compound, space group, case, functional, remark, result, measured
Au₂Ba₆Ni, No. 58, -, r2SCAN meta-GGA, -, modulus of the gold nuclear quadrupole coupling e²Qq/h 50.5 MHz; position of the highest-frequency peak in the gold NQR spectrum 28.9 MHz, -
Ag₂AuZn₂, No. 12, -, r2SCAN meta-GGA, -, principal EFG component Vzz at the Au site 3.28 ×10²¹ V/m²; Au quadrupolar asymmetry parameter ηQ 0.53; modulus of the gold nuclear quadrupole coupling e²Qq/h 43.4 MHz; position of the highest-frequency peak in the gold NQR spectrum 22.7 MHz, -
BBr₂O₃RbZn₂, No. 155, at 300 kelvin, r2SCAN meta-GGA, -, four-phonon percentage of the total scattering rate of heat-carrying phonons 16; 100 × κC/(κP + κC) 14, -
Ba3Mg4Zn4, I-43m, -, r2SCAN meta-GGA, -, volume 29.3 Å^3/atom, -
Rh8Pt2Sn, C2/m, -, r2SCAN meta-GGA, -, principal EFG component Vzz at the Pt site -1.67 ×10²¹ V/m²; Pt quadrupolar asymmetry parameter ηQ 0.14, -
AuLi₃O₃, No. 136, gold-197 Mössbauer spectra, r2SCAN meta-GGA, -, Au quadrupole splitting 1.35 mm/s; principal EFG component Vzz at the Au site 12.2 ×10²¹ V/m²; Au quadrupolar asymmetry parameter ηQ 0.55, -
CuLa₃Se₇Si, No. 173, n-type carriers, r²SCAN+SOC, -, "Seebeck coefficient (1e+21 cm⁻³ doping, 300 K) -19 μV K⁻¹", -
BaGaGePt₂, No. 129, -, r2SCAN meta-GGA, -, principal EFG component Vzz at the Ge site -0.07 ×10²¹ V/m², -
AuCa₂Sr, No. 62, gold-197 Mössbauer spectra, r2SCAN meta-GGA, -, Au quadrupole splitting 1.79 mm/s; principal EFG component Vzz at the Au site 15.7 ×10²¹ V/m²; Au quadrupolar asymmetry parameter ηQ 0.68, -
BeMgS₂, No. 122, "magnesium self-interstitial (Mgᵢ), in the growth regime where the defect forms most readily", r²SCAN with HSE06 band edges, further charges may be stable, defect formation energy with EF halfway between the VBM and CBM 1.80 eV, -
K₃O₈Ta, No. 121, n-type carriers, HSE06+SOC, -, peak τ-scaled power factor σS²/τ at 300 K 8.0 ×10¹⁰ W/(m K² s); peak τ-scaled power factor σS²/τ at 600 K 20 ×10¹⁰ W/(m K² s); peak τ-scaled power factor σS²/τ at 900 K 26 ×10¹⁰ W/(m K² s), -
InNi₉Y₂, No. 65, -, r²SCAN+SOC, -, magnetocrystalline anisotropy K 0.14 MJ/m³; magnetic anisotropy energy (MAE) 0.048 meV per magnetic atom, -
Y₃Al₅O₁₂(110) on ZnSb(010), -, -, r²SCAN+rVV10, -, separation work 0.91 J/m2; dipole potential step across the interface -0.70 eV, -
Ir₃MnSc₂Si₄, No. 115, -, r2SCAN meta-GGA, -, principal EFG component Vzz at the Mn site 1.74 ×10²¹ V/m², -
Au₂F₆Pt, No. 14, -, r²SCAN+SOC, "The undoped crystal's own electrons and holes change the coefficient by 10 μV/K or more up to 10¹⁹ per cm³ at 600 K and up to 10²⁰ at 900 K, and the second set's often at heavier doping and lower temperature too. Those values hang on the gap, and on giving electrons and holes the same relaxation time. r2SCAN usually makes a gap too narrow. HSE06 gives these bands a gap of 1.52 eV", intrinsic Seebeck coefficient at 300 K with DOS scattering -27 μV K⁻¹, -
CoP₂, No. 14, geometry: r2SCAN, G0W0@HSE06, -, computed band gap 0.87 eV, "band gap = 0.34 eV (powder, temperature dependence of resistivity)"
GaO₃V, No. 63, -, r2SCAN meta-GGA, -, Néel temperature 15 K; magnetic ordering temperature in the mean-field approximation 237 K; Curie–Weiss θ -215 K, -
amorphous Zr59Ta36W5, -, -, r2SCAN meta-GGA, a learned potential made the glass, E 62.384 GPa, -
RbTeF6, R-3m, -, r²SCAN shifted to the HSE06 gap, -, refractive index n (λ → ∞) 1.60; optical dielectric constant 2.55; optical constant n at 589 nm 1.33; long-wavelength birefringence 0.050; refractive-index anisotropy at 589 nm 0.110; optical absorption edge at 1 μm⁻¹ (direct transitions only) 1.60 eV, -
ZrFe3, R-3m, -, r²SCAN+SOC, -, magnetocrystalline anisotropy K -0.64 MJ/m³; magnetic anisotropy energy (MAE) -0.076 meV per magnetic atom, -
Al₅Co₂Y₃, No. 127, -, r²SCAN+SOC, -, orbital moment of Co for c-axis magnetisation 0.045 μB; m_orb(Co) for M ∥ a 0.039 μB, -
Ag₃Bi₃NpS₈, No. 166, -, r²SCAN shifted to the HSE06 gap, -, refractive index perpendicular to the c axis at 589 nm 3.91; real part of the refractive index for E ∥ c at 589 nm 3.49, -
AgCo₄Cu₃O₁₂, No. 204, -, HSE06 hybrid DFT, -, largest unsigned sphere-projected magnetic moment among cobalt sites 1.00 μB; largest unsigned sphere-projected magnetic moment among silver sites 0.36 μB; largest unsigned sphere-projected magnetic moment among oxygen sites 0.21 μB, -
CaCoP, No. 129, -, r²SCAN+SOC, -, orbital moment of Co for c-axis magnetisation 0.009 μB, -
KNaO₆V₂, No. 15, -, r2SCAN meta-GGA, -, r.m.s. amplitude of vibration of vanadium parallel to the b axis at 298 K 0.108 Å, -
Bi₄Se₃Te₃, No. 8, positive charge carriers (holes), HSE06+SOC, -, "Seebeck coefficient (1e+21 cm⁻³ doping, 300 K) 24 μV K⁻¹", -
amorphous S₀.₈₅Sb₀.₁₅, -, -, r²SCAN with HSE06's shift, -, computed E_Tauc 2.158 eV; index of refraction (n) for 1550 nm light 2.272, -
ZrTi2Se4, C2/m, -, r²SCAN+SOC, -, Zr orbital moment for magnetization along [0.17 0 1] -0.008 μB; Ti orbital moment for magnetization along [0.17 0 1] -0.009 μB, -
CaMg₂O₈P₂, No. 147, at 600 kelvin, r2SCAN meta-GGA, -, four-phonon percentage of the total scattering rate of heat-carrying phonons 20; 100 × κC/(κP + κC) 28, -
Bi₂Eu₄O, No. 139, -, r²SCAN+U, -, Curie–Weiss θ 38 K, -
ZnMoTeO6, P21212, Mo vacancy, r²SCAN+rVV10 with HSE06 band edges, -, number of unpaired electrons in the +2 charge state 2; number of unpaired electrons in the +1 charge state 1; number of unpaired electrons in the 0 charge state 0.00; number of unpaired electrons in the -2 charge state 2; number of unpaired electrons in the -6 charge state 0.00, -
IrSi₂Zr₂, No. 71, -, r2SCAN meta-GGA, -, modulus of the iridium nuclear quadrupole coupling e²Qq/h 198 MHz; position of the highest-frequency peak in the iridium NQR spectrum 98.9 MHz; Si quadrupolar asymmetry parameter ηQ 0.52, -